Stillinger-Weber (force field) predicts that 4H-zinc sulfide has a cell volume per atom of 20 A^3/atom. When it is measured, the volume is 19.81 Å³/atom (4-layer polytype, diffraction).
PBEsol0 predicts that Rb3AgF4 [Immm] has a calculated electronic band gap of 4.6 eV.
PET-OMat-S+D3(BJ) (machine-learned potential) gives YScN2 [Pmmn] (under biaxial strain of +1.5% in the (001) plane) (remark: without LO-TO splitting) a highest-frequency Γ mode without LO–TO splitting of 571 cm-1.
r²SCAN predicts that V2PdCuS4 [P-3m1] has a ΔHf of -0.8 eV atom⁻¹.